Computed values

aluminum arsenide (AlAs), biaxial ε_∥ = +0.75%, (110) plane | LDA | cell volume per atom: 22.7 Å^3/atom; vs expt.: unstrained AlAs (F-43m): volume = 22.67 Å³/atom (diffraction)
Mg2ZnC3N6 (space group C2/m), pressurized to 16 GPa | rev-vdW-DF2 | cell volume per atom: 9.3 Å^3/atom
Zr3Hf3Ge2Si (space group P-62m) | PBEsol | cell volume per atom: 19.2 Å^3/atom
BeCd3Te4 (space group I-42m) | r2SCAN+SOC | cell volume per atom: 31.6 Å^3/atom
Hf2Ni2AlSb (space group I-42d) | HISS | cell volume per atom: 17.7 Å^3/atom
rutile hafnia | PET-MAD-S 1.6 (machine-learned potential) | cell volume per atom: 12.5 Å^3/atom; vs expt.: HfO2 (P21/c): volume = 11.53 Å³/atom (diffraction)
magnesite (MgCO3) (space group R-3c), -0.75% biaxial strain in the (0001) plane | PBEsol | cell volume per atom: 9.2 Å^3/atom; vs expt.: unstrained MgCO3 (R-3c): volume = 9.32 Å³/atom (diffraction)
NbRu3 (space group I4/mmm) | PBEsol | cell volume per atom: 14.3 Å^3/atom